First-principles data

Pt5Au3 (I4/mmm) was studied in EAM (force field), where its average volume per atom equals 16.6 Å³/atom.
monoclinic ordered Sc0.5In0.5N (P2/m, no. 10) was studied in PET-MAD-S 1.6 (machine-learned potential), where its average volume per atom equals 11.9 Å³/atom.
Mg2SnGeN4 (Pc) was studied in DFT-PBE, where its average volume per atom equals 13.2 Å³/atom.
trigonal ordered Na0.5Li0.5BaPdH3 (P-3m1, no. 164) was studied in MACE-MPA-0 (machine-learned potential), where its average volume per atom equals 15.5 Å³/atom.
Within EAM (force field), B2 MoTa is found to have an average volume per atom of 16.7 Å³/atom.
Within DFT-PBE, tetragonal InLi3 (I4/mmm, no. 139) is found to have an average volume per atom of 18.5 Å³/atom.
Within PBE+D3(BJ), rhombohedral Pt3SSe5 (R3, no. 146) is found to have an average volume per atom of 19.4 Å³/atom.
Within DFT-PBE, MoW2C3 (R32) is found to have an average volume per atom of 10.5 Å³/atom.
triclinic Ge2SeSnTe2 (P1, no. 1) was studied in DFT (LDA), where its average volume per atom equals 26.3 Å³/atom.
orthorhombic Ge2N3Na (Cmc21, no. 36) was studied in PET-OMat-S (machine-learned potential), where its average volume per atom equals 12.6 Å³/atom.
BaCuRuAs2 (I-4m2) was studied in MACE-MPA-0 (machine-learned potential), where its average volume per atom equals 21.5 Å³/atom.
As measured, BP (F-43m) has a volume of 11.77 Å³/atom (diffraction). wurtzite boron phosphide was studied in DFT (LDA), where its average volume per atom equals 11.3 Å³/atom.